{"compound": "rhombohedral Sb₂Se₃", "method": "r²SCAN+D3(BJ)", "ΔHf [eV atom⁻¹]": -0.28, "observed": "Sb2Se3 (phase not stated): formation enthalpy = -133 kJ/mol, or -0.2757 eV/atom (298.15 K, derived from enthalpy of mixing at 935 K, liquid mixing calorimetry)"}
{"compound": "rhombohedral ordered Cd₀.₅Zn₀.₅SiO₃", "space_group": "R3", "system": "neutral Si vacancy (site 2 of 2), 40-atom cell, chemical potentials of the pure elements", "method": "GGA-PBEsol", "remark": "doubtful", "defect formation enthalpy ΔHf [eV]": 13.63}
{"compound": "(111) cubic C surface", "space_group": "Fd-3m", "system": "8.2 Å film with H-terminated surfaces", "method": "HSE06@PBE", "E_vac − E_VBM [eV]": 4.27}
{"compound": "trigonal SnSSe", "space_group": "P3m1", "method": "HSE03", "theoretical band gap Eg [eV]": 1.25, "observed": "SnSSe (alloy, P-3m1): band gap = 1.59 eV (nanostructure, diffuse reflectance)"}
{"compound": "La3Y", "space_group": "P63/mmc", "system": "(0001) surface, 12.0 Å film", "method": "PET-OMAD-S (machine-learned potential)", "surface formation energy [J/m²]": 0.54}
{"compound": "(010) monoclinic ZnGeN₂ surface", "space_group": "P2₁/c", "system": "6.4 Å thin film", "method": "RPBE", "remark": "doubtful: it includes the strain energy of another functional's geometry", "surface formation energy [J/m²]": 1.23}
{"compound": "Pb3SiC2", "system": "neutral Pb-on-Si antisite in a sheet, 24-atom cell", "method": "RPBE", "density of states within about 0.4 eV of the Fermi energy [states/eV per atom]": 0.327}
{"compound": "trigonal ordered In₀.₅Ga₀.₅Sb", "space_group": "P3m1", "system": "Se incorporated on the Sb sublattice (site 5 of 6), 1 out of 18", "method": "LDA", "unit-cell edge length a [Å]": 4.440, "unit-cell parameter c [Å]": 21.56, "mean distance between the dopant and its 4 nearest neighbours [Å]": 2.678, "volumetric strain based on volume per atom [%]": -0.383}
{"compound": "trigonal Ga₄Al₃BN₄As₄", "space_group": "P3m1", "method": "GGA-PBEsol", "V/N [A^3/atom]": 15.5}
{"compound": "KPbP", "space_group": "Imma", "method": "r²SCAN+rVV10", "remark": "doubtful", "density of states within about 0.4 eV of the Fermi energy [states/eV per atom]": 0.234}
{"compound": "Co2PtPd", "space_group": "Pmmm", "system": "(110) surface, 8.7 Å film", "method": "GGA-PBE", "work function φ [eV]": 5.05}
{"compound": "Ge7Si5", "space_group": "P3m1", "method": "HSE06", "theoretical largest Eg near the Fermi energy [eV]": 0.875, "theoretical gap between the highest occupied and lowest unoccupied levels [eV]": 0.875}
{"compound": "orthorhombic WV₃O₈", "space_group": "Pmm2", "method": "PET-OMat-S (machine-learned potential)", "B0 [GPa]": 103}
{"compound": "CoNi2Al3", "space_group": "P-3m1", "system": "(10-10) surface, 7.0 Å film", "method": "r²SCAN", "density of states within about 0.2 eV of the Fermi energy [states/eV per atom]": 0.560}
{"compound": "GaIn2AsSb2", "space_group": "P3m1", "method": "GGA-PBE", "unit-cell edge length a [Å]": 4.490, "unit-cell parameter c [Å]": 11.01}
{"compound": "orthorhombic ordered Cd₀.₂₅Mg₀.₅Zn₀.₂₅O", "space_group": "Amm2", "method": "GGA-PBEsol", "ΔHf [eV atom⁻¹]": -1.93}